Computed values

| crystal | symmetry | system | method | result | experiment |
|---|---|---|---|---|---|
| Sc3AlO6 | No. 148 | - | HSE | lattice parameter a 8.667 Å; unit-cell parameter c 10.10 Å | - |
| ScCu5Sn2 | P4/mmm | - | r²SCAN | lattice parameter a 4.265 Å; unit-cell parameter c 6.733 Å | - |
| CoNiSi | Pnma | Mo substituting for Co, 1 in 8 | r²SCAN | lattice parameter a 5.081 Å; lattice parameter b 3.669 Å; unit-cell parameter c 6.976 Å; ⟨d⟩ from the doped site to its 13 NNs 2.599 Å; change in average atomic volume 3.533 % | - |
| gamma-Ge3N4 | - | W atom occupying a Ge lattice site (6-fold site), 1 in 24 | r²SCAN | lattice parameter a 8.247 Å; ⟨d⟩ from the doped site to its 6 NNs 2.070 Å; change in average atomic volume 1.152 % | - |
| PtAg4 | No. 166 | Zn atom occupying an Ag lattice site (next to 12 Ag), 1 in 28 | r²SCAN | lattice parameter a 2.843 Å; unit-cell parameter c 35.52 Å; ⟨d⟩ from the doped site to its 12 NNs 2.847 Å; change in average atomic volume -0.504 % | - |
| permingeatite (Cu3SbSe4) | - | Sc atom occupying a Sb lattice site, 1 in 4 | r²SCAN | lattice parameter a 5.647 Å; unit-cell parameter c 11.28 Å; ⟨d⟩ from the doped site to its 4 NNs 2.575 Å; change in average atomic volume -0.647 % | - |
| W3MoS5Te3 | No. 6 | N atom occupying a S lattice site (site 4 of 5), 1 in 10 | r2SCAN+D3(BJ) | lattice parameter a 5.671 Å; lattice parameter b 3.279 Å; unit-cell parameter c 13.29 Å; ⟨d⟩ from the doped site to its 3 NNs 1.975 Å; change in average atomic volume -0.298 % | - |
| Sn2GeSi | Pm | - | r²SCAN | lattice parameter a 7.436 Å; lattice parameter b 4.291 Å; unit-cell parameter c 10.52 Å | - |
| SrPdF6 | No. 166 | - | HSE | lattice parameter a 7.301 Å; unit-cell parameter c 6.954 Å; ρ 4.781 g/cc; average nearest-neighbour interatomic distance 2.002 Å; shortest interatomic distance 1.898 Å | - |
| Pt7Ag4 | No. 12 | - | r²SCAN | lattice parameter a 18.64 Å; lattice parameter b 2.771 Å; unit-cell parameter c 6.997 Å; ρ 17.11 g/cc; average nearest-neighbour interatomic distance 2.749 Å; lattice parameter β (conventional cell) 105.1 degrees | - |
| Sr2Zn5Sn3 | Cmm2 | Ba substituting for Sr (next to 4 Sn and 12 Zn), 1 in 6 | r²SCAN | lattice parameter a 6.365 Å; lattice parameter b 6.375 Å; unit-cell parameter c 11.59 Å; ⟨d⟩ from the doped site to its 16 NNs 3.538 Å; change in average atomic volume 1.190 % | - |
| Pt6Ga8Ge | No. 148 | Fe atom occupying a Pt lattice site, 1 in 12 | r²SCAN | lattice parameter a 7.280 Å; unit-cell parameter c 15.86 Å; ⟨d⟩ from the doped site to its 11 NNs 2.624 Å; change in average atomic volume -1.804 % | - |
| Hf2Ge | No. 140 | Zr atom occupying a Hf lattice site, 1 in 16 | r²SCAN | lattice parameter a 6.611 Å; unit-cell parameter c 5.284 Å; ⟨d⟩ from the doped site to its 15 NNs 3.210 Å; change in average atomic volume 0.277 % | - |
| calcium titanate-type MgAl2O4 | - | Ag atom occupying a Mg lattice site, 1 in 10 | HSE | lattice parameter a 2.781 Å; lattice parameter b 9.187 Å; unit-cell parameter c 9.406 Å; ⟨d⟩ from the doped site to its 6 NNs 2.241 Å; change in average atomic volume 1.133 % | - |
| La2SnI2 | No. 166 | Sr atom occupying a La lattice site, 1 in 14 | r2SCAN+D3(BJ) | lattice parameter a 4.613 Å; unit-cell parameter c 32.88 Å; ⟨d⟩ from the doped site to its 6 NNs 3.345 Å; change in average atomic volume 0.094 % | - |
| In7GaSe6S2 | Pm | Cl substituting for S (site 2 of 2), 1 in 4 | r2SCAN+D3(BJ) | lattice parameter a 6.850 Å; lattice parameter b 3.977 Å; unit-cell parameter c 16.74 Å; ⟨d⟩ from the doped site to its 3 NNs 2.751 Å; change in average atomic volume 0.885 % | - |
| rhombohedral BiAlO3 | - | - | HSE | lattice parameter a 5.365 Å; unit-cell parameter c 13.36 Å; ρ 8.496 g/cc; average nearest-neighbour interatomic distance 1.947 Å; mean Al–neighbor distance (6 nearest neighbors) 1.925 Å | a = 5.375, c = 13.391 Å (powder), density 8.201 g/cm³ (perovskite, from unit-cell volume) |
| Ti4NbC3N2 | No. 166 | vanadium atom occupying a Ti lattice site (site 1 of 2), 1 in 16 | r²SCAN | lattice parameter a 3.050 Å; unit-cell parameter c 37.44 Å; ⟨d⟩ from the doped site to its 6 NNs 2.133 Å; change in average atomic volume -0.503 % | - |
| stannite-type Cu2ZnSiTe4 | - | Pb atom occupying a Cu lattice site, 1 in 8 | r²SCAN | lattice parameter a 6.079 Å; unit-cell parameter c 12.11 Å; ⟨d⟩ from the doped site to its 4 NNs 3.025 Å; change in average atomic volume 5.199 % | - |
| Al4PAsSb2 | No. 38 | Si atom occupying a P lattice site, 1 in 4 | r²SCAN | lattice parameter a 4.154 Å; lattice parameter b 8.329 Å; unit-cell parameter c 11.81 Å; ⟨d⟩ from the doped site to its 4 NNs 2.463 Å; change in average atomic volume 0.725 % | - |
| CuSi2P3 | No. 9 | - | r²SCAN | lattice parameter a 6.383 Å; lattice parameter b 11.10 Å; unit-cell parameter c 6.389 Å | - |
| Ti4Ni2O | Fd-3m | Mn substituting for Ti (16-fold site), 1 in 16 | GGA-PBEsol | lattice parameter a 11.16 Å; ⟨d⟩ from the doped site to its 2 NNs 2.210 Å; change in average atomic volume -0.532 % | - |
| cubic Laves phase TiCo2 | - | Si atom occupying a Co lattice site, 1 in 16 | GGA-PBEsol | lattice parameter a 6.565 Å; ⟨d⟩ from the doped site to its 6 NNs 2.303 Å; change in average atomic volume 0.518 % | - |
| La2Ti2O7 | No. 12 | - | HSE | lattice parameter a 7.420 Å; lattice parameter b 9.664 Å; unit-cell parameter c 5.165 Å | - |